Calculated properties

| Formula | Space group | measured | Method | Remark | Volume [Å^3/atom] |
|---|---|---|---|---|---|
| Fe2O3 | R-3c | volume = 10.06 Å³/atom (diffraction) | DFT-PBEsol | doubtful: two programs disagree under PBEsol | 8.4 |
| ScV3Ru4 | No. 123 | - | DFT-HSE06 | - | 13.8 |
| TaNbMoP3 | No. 146 | - | DFT-PBEsol | - | 15.0 |
| LaGaOTe2 | No. 29 | - | DFT-HSE06 | - | 25.4 |